Computed values

formula  space group  theory  volume [Å³ per atom]  lab value
In2SiTe6  C2/c  r2SCAN meta-GGA  39.8  -
tetragonal NiRuGa2  P4/mmm  r2SCAN meta-GGA  12.8  -
ScIr3B  Pm-3m  r2SCAN+rVV10  13.8  volume 12.79 Å³/atom (diffraction)
Cr7C3  Pnma  DFT (PBEsol)  9.1  volume 9.63 Å³/atom (diffraction)
Rh3Cu2  R-3m  r2SCAN meta-GGA  13.0  -
tetragonal SrInAlSe4  P4/nbm  r2SCAN+rVV10  28.3  -
PrMg6Si2  P4/mmm  r2SCAN meta-GGA  21.7  -
monoclinic Sr2PdAl2  C2/c  r2SCAN meta-GGA  27.1  -
orthorhombic GdCuGa2  Cmcm  BEEF-vdW  18.8  -
HgTaTe2  R-3m  r2SCAN+rVV10  28.1  -
Mg3WO6  P21/c  r2SCAN meta-GGA  10.2  -
tetragonal Fe5Sn2B  I4/mcm  r2SCAN meta-GGA  13.7  -
triclinic La17Bi6GaO36  P1  r2SCANh  17.9  -
CsCl-type TiFe  -  r2SCAN meta-GGA  12.7  volume 13.18 Å³/atom (diffraction)
cubic Sc32MnSb31  Im-3m  r2SCAN meta-GGA  23.6  -
Mn6AgGeN2  P4/mmm  r2SCAN meta-GGA  13.0  -